First-principles data

compound; space group; system; functional; volume per atom [Å³ per atom]; expt.
NiAs-type AlP; P63/mmc; -; PBE; 16; -
SrPbSn2O6; P4/mmm; -; SevenNet-l3i5 (machine-learned potential); 14; -
CsRbCu2Hf2N4; I-42m; +1.5% biaxial strain in the (001) plane; PBE; 20; -
YAl3C3; P63/mmc; -; PBEsol; 12; -
Al2WMo; C2/m; -1% biaxial strain in the (001) plane; PET-MAD-S 1.6 (machine-learned potential); 15; -
CoNiAl2; P21; -3% uniaxial strain along [100]; r2SCAN; 12; -
AgLu2Ge2; P4/mbm; -; PBE; 21; -
NbSiC2; Pm; +2.4% biaxial strain in the (001) plane; PET-OMAD-S (machine-learned potential); 12; -
Zn4S2SeTe; Pmm2; -1% biaxial strain in the (010) plane; PBEsol; 22; -
lithium hexafluoroarsenate (LiAsF6); R-3; +3% biaxial strain in the (10-10) plane; CHGNet 0.3.0+D3(BJ) (machine-learned potential); 12; -
GaAlSb2; Cm; +1.5% uniaxial strain along [010]; r2SCAN; 29; -
GeS; F-43m; -; LDA; 26; GeS (Pnma): volume = 20.48 Å³/atom (diffraction)
wurtzite zinc(II) selenide; P63mc; -; PBE+D3(BJ); 23; volume = 22.39 Å³/atom (diffraction)
FeInF5; Cmcm; -; PBE+U; 16; -
CsCl-type HfRu; -; -; r2SCAN+rVV10; 17; volume = 16.77 Å³/atom (diffraction)
WTiSeTe3; P3m1; -; LDA; 23; -